| compound | space group | theory | computed band gap [eV] | measured |
|---|---|---|---|---|
| NaSnP | R-3m, No. 166 | r2SCAN+rVV10 | 0.2 | NaSnP (P63mc): band gap 0.95 eV (powder, diffuse reflectance) |